Simulation summary

1. Y3AlO6 (R3), at 9 GPa: TPSS calculated min. direct gap 4.785 eV
2. C4H12P10S8 (P-1), at 2 GPa: HSE06+D3 calculated min. direct gap 1.268 eV, directional harmonic mean hole mass ⟨1/m_h*⟩⁻¹ 0.742 m_e
3. InSeCl (Pmmn, no. 59): DFT (r2SCAN) calculated min. direct gap 1.306 eV
4. lanthanum tin bromide (La2SnBr2) (R-3m, no. 166): DD-r2SCANH calculated min. direct gap 0.994 eV
5. AgAlGeS4 (I-4), +2% uniaxial strain along [001], other dimensions held: vdW-DF-C09 calculated min. direct gap 2.255 eV
6. Pb3Hg2SSe4 (R3m, no. 160): mTASK calculated min. direct gap 0.970 eV
7. cadmium aluminum hydride (CdAlH5) (Immm, no. 71): hybrid DFT (HSE06) calculated min. direct gap 1.792 eV
8. C2H18CdN2O12S2 (P-1), at 1 GPa: evGW0@r2SCAN calculated min. direct gap 8.482 eV
9. Cu2CdSiTe4 (Ama2, no. 40), +6.75% [100]/[010] shear strain: DFT (PBEsol) calculated min. direct gap 0.202 eV
10. ordered Cd0.8Hg0.2S0.2Te0.8 (Cm, no. 8): hybrid DFT (HSE06) calculated min. direct gap 1.093 eV
11. SrAgAsS4 (I-4, no. 82), at the lattice parameters of BaAgAsS4: MVS calculated min. direct gap 2.422 eV
12. SnGe6Se3Te4 (R3m, no. 160): r2SCAN+rVV10 calculated min. direct gap 0.465 eV
13. Pb3SnZnTe5 (R3m): hybrid DFT (HSE06) (remark: doubtful: the gap is so narrow that the bands may be crossed or inverted) calculated min. direct gap 0.665 eV
14. tin selenide (SnSe2) (R-3m, no. 166): TPSS calculated min. direct gap 0.617 eV [experiment: SnSe2 (P-3m1): smallest direct gap = 1.62 eV (optical measurement)]
15. Pb2STe (P4/mmm): hybrid DFT (HSE06) calculated min. direct gap 0.497 eV
16. Ba4N2HCl (R-3m): DFT (PBEsol) calculated min. direct gap 0.999 eV
17. chalcopyrite MgGeAs2, +2.4% equibiaxial strain in (100): TASK calculated min. direct gap 1.746 eV
18. MgPb4SSe4 (I4/m, no. 87), -0.5% equibiaxial strain in (001): hybrid DFT (HSE06) (remark: doubtful: the k-points may have missed a band edge, or a crossing of bands) calculated min. direct gap 1.491 eV
19. β-FeSi2, +1.5% equibiaxial strain in (100): AM05 calculated min. direct gap 0.777 eV [experiment: FeSi2 (β, Cmce): smallest direct gap = 0.89 eV (single crystal, n-type, extrapolated to 0 K, photoconductivity)]
20. CB4Cl6O (R3m): HSE06+D3 calculated min. direct gap 5.479 eV
21. CH4N2Se (P21/c, no. 14), at the lattice parameters of CH4N2S: SCAN0 calculated min. direct gap 5.787 eV
22. Si2C3 (C2/m, no. 12), under uniaxial strain of +1% in the [100] direction: DFT (PBEsol) calculated min. direct gap 1.345 eV
23. Sn3SeTe2 (P-3m1, no. 164), at the lattice parameters of Pb3SeTe2: hybrid DFT (HSE06) calculated min. direct gap 0.349 eV
24. C12H6S6 (C2/c), on the lattice of C12H6Se6: r2SCAN+D3(BJ) calculated min. direct gap 1.276 eV